DFT results

orthorhombic MnSe (manganese selenide) (Cmc21) / vdW-DF-C09 / largest atomic spin magnetic moment: 4.177 Bohr magnetons
rhombohedral AgPbP (R3m) / SOGGA (remark: doubtful: the gap is so narrow that the bands may be inverted) / hole eff. mass (directional harmonic avg.): 0.247 m₀
rhombohedral CdGaBiTe (R3m) / PET-OMAD-S (machine-learned potential) / atomic volume: 32.9 Å³ per atom
monoclinic Ta2Nb7 (C2/m), +2% (100) biaxial strain / r2SCAN+SOC / D(E) averaged from about 0.2 eV below to about 0.2 eV above EF: 1.362 states/eV per atom
tetragonal Pt2CuIn (P4/mmm) / DFT-r2SCAN (remark: without LO-TO splitting) / top zone-centre optical mode: 192 cm⁻¹
Cd5ZnTeS3Se2 (Cm) / HISS+SOC / calculated energy gap: 1.37 eV
RbBaSbCl6 (P312) / r2SCAN+rVV10 / effective mass of electrons: 1.06 m₀
tetragonal RbMgP (P4/nmm) / TASK / calculated energy gap: 3.42 eV
tetragonal ScTiNbAu (P4mm) / DFT-r2SCAN / density: 8.665 g/cm^3 / avg. NN distance rNN: 2.823 Å / unit cell dimension a: 3.343 Å / lattice parameter c: 6.563 Å / average distance from the Sc site to its 14 nearest neighbors: 3.100 Å
trigonal Be8SeO7 (P3m1) / PET-OMAD-S (machine-learned potential) / compression modulus: 178 GPa
chalcopyrite zinc silicon phosphide, ε_biax = +1.5% in the (001) plane, all other strains zero / LAK / calculated energy gap: 1.89 eV; vs observed: ZnSiP2 (chalcopyrite, I-42d): band gap 2.1 eV (earlier experiments on single crystals)
monoclinic ordered Ba0.5Sr0.5LaI5 (C2) / PET-OMat-S (machine-learned potential) / E_f: -1.71 eV per atom